| formula | space group | system | functional | remark | static dielectric constant | expt. |
|---|---|---|---|---|---|---|
| PbTe | P2$_1$/m | at 1.5 GPa | PBEsol | doubtful | 139.2 | PbTe (Fm-3m) at ambient pressure: static permittivity = 412 |
| VLu$_2$AsO$_8$ | I$\bar{4}$m2 | - | LDA+U | - | 10.5 | - |
| BeZn3S2TeSe | Amm2 | - | r2SCAN | - | 9.1 | - |
| KBrCl$_2$ | R$\bar{3}$m | +1.5% shear, axes [1$\bar{1}$00] and [0001] | PBEsol | - | 6.0 | - |
| SrO$_2$ | Cmcm | - | r2SCAN+D3(BJ) | - | 6.4 | - |
| Al$_5$PAsSb$_3$ | Imm2 | at 3 GPa | r2SCAN+D3(BJ) | doubtful | 10.8 | - |
| ZnLi$_2$Cl$_4$ | P$\bar{4}$2m | - | r2SCAN+D3(BJ) | - | 4.6 | - |
| CaF2 | Fm-3m | -2% uniaxial strain along [110] | r2SCAN+D4 | - | 7.0 | unstrained CaF2 (Fm-3m): static permittivity = 6.76 (at 0.1 MHz) |
| 10H-SiC | P3m1 | +1% isotropic strain within the (10$\bar{1}$0) plane | PBEsol | - | 10.7 | unstrained SiC (4H, P63mc): static permittivity = 9.76 |
| InNaH$_4$ | Cmcm | - | r2SCAN+D3(BJ) | - | 7.3 | - |
| ZrO2 | P42/nmc | - | PBEsol | - | 51.7 | static permittivity = 26 (tetragonal, ceramic, 298 K, at 100 kHz) |
| KScSe2 | R-3m | - | r2SCAN+D3(BJ)-ATM | - | 13.2 | - |
| YSF | Pnma | - | r2SCAN+D3(BJ) | - | 11.1 | - |
| α-Ga$_4$GeO$_8$ | C2/m | - | r2SCAN | - | 10.1 | - |
| GaLaOSeS | P2$_1$/m | - | PBEsol | - | 22.8 | - |
| TaNa$_3$SSe$_3$ | R3m | - | PBEsol | - | 3.3 | - |
| B$_2$NP | I$\bar{4}$2d | - | SOGGA11 | - | 9.3 | - |
| ZrLi$_2$Na$_2$O$_4$ | C2/m | - | PBEsol | - | 11.2 | - |
| MgCdSi2As4 | I-4 | +2.4% uniaxial strain along [110], other dimensions held | r2SCAN | - | 12.6 | - |
| SnPbAuBr7 | P1 | - | PBEsol | doubtful | 21.9 | - |
| CO$_2$ | Ibam | - | r2SCAN | - | 8.6 | CO2 (Pa-3): static permittivity = 2.12 (polycrystal, 96% dense, time-domain reflectometry) |
| Mg2SnO4 | Cmc21 | - | r2SCAN | - | 13.7 | Mg2SnO4 (alloy, Fd-3m): static permittivity = 7.6 (microwave cavity) |
| BiBa$_2$K$_2$Sb | P$\bar{4}$m2 | SL with (m, n) = (2, 2) | PBEsol | doubtful | 10.0 | - |
| Ba$_4$SSe$_3$ | R$\bar{3}$m | - | r2SCAN | - | 12.6 | - |
| HgGeF$_6$ | R$\bar{3}$m | using the HgHfF$_6$ cell parameters | PBEsol | - | 9.2 | - |
| RbKPtH2 | R3m | - | LDA | - | 5.7 | - |
| SiO$_2$ | P2$_1$/c | +0.75% isotropic strain within the (100) plane | r2SCAN | - | 3.8 | unstrained SiO2 (amorphous, fused silica): static permittivity = 3.78 |
| Cd$_2$Pb$_3$S$_2$Se$_3$ | R3m | - | PBEsol | doubtful | 73.0 | - |
| AlInSrTe$_4$ | P4/nbm | - | r2SCAN | - | 11.3 | - |
| MgSnSeO6 | P312 | - | r2SCAN+D3(BJ) | - | 10.7 | - |
| AcZn2PN4 | I-42m | +1.5% biaxial strain in the (100) plane | r2SCAN | - | 16.9 | - |
| β-RbSiH$_3$ | - | - | PBEsol | - | 7.0 | - |